DFT results

| formula | symmetry | case | theory | remark | result | lab value |
|---|---|---|---|---|---|---|
| Gd2S3-type Y2O3 | Pnma | - | DSH | - | calculated band gap 5.4 eV | Y2O3 (bixbyite, Ia-3): band gap 5.5 eV |
| Hf2Co2Pt2ZnAl | P-4m2, #115 | neutral V(Co) center, 32 atoms per supercell | r²SCAN | - | density of states within about 0.4 eV of the Fermi level 0.293 states/eV per atom; spin polarisation near the Fermi level 67.68 %; net spin moment of the cell 9.006 μB; largest spin moment on one atom 1.562 μB | - |
| cubic gallium antimonide | - | neutral Ga(Sb) center, 32-atom supercell, Sb-rich conditions | MACE-MPA-0 (machine-learned potential) | - | formation energy 1.1 eV | - |
| intermetallic ScZrBi | P4/nmm, #129 | (001) surface, 7.9 Å slab | r²SCAN | - | calculated band gap 0.0 eV | - |
| Ca6AuZn5 | C2/m | - | PBEsol | - | lattice constant a 5.110 Å; lattice constant b 15.32 Å; lattice constant c 7.176 Å | - |
| Pd8Si2S | C2/m, #12 | (110) surface, 11.5 Å slab | TM | - | work function 4.6 eV | - |
| TlFeBr3 (thallium iron bromide) | Pnma, #62 | - | HISS | - | largest spin moment on one atom 3.682 μB | - |
| intermetallic RuIr3Co2 | P-1, #2 | - | PBEsol | not the ground state | lattice constant a 2.655 Å; lattice constant b 4.518 Å; lattice constant c 6.950 Å; density 17.16 g/cm³; mean distance to the nearest neighbour 2.579 Å; mean distance from Ru to its 12 nearest neighbours 2.600 Å | - |
| SbVS4 | P2/m, #10 | atomically thin sheet, 2 monolayers | rev-vdW-DF2 | - | cleavage energy 0.3 J/m2 | - |
| ordered Hf0.5Zr0.5AsS | C2, #5 | P(As) center, 1 out of 10 | HSE06 | - | substitution energy -0.2 eV | - |
| chromium gallium carbide MAX phase | - | Cu(Cr) center, 1 out of 16 | PBEsol | doubtful | substitution energy 1.4 eV | - |
| zinc-blende mercuric selenide | - | W(Hg) center, 1 out of 16 | HSE06 | doubtful: the moment doesn't fit the electron count, so bands are partly filled on this k-mesh | calculated gap between filled and empty levels 0.000 eV; net spin moment of the cell 1.75 μB; largest spin moment on one atom 1.292 μB | - |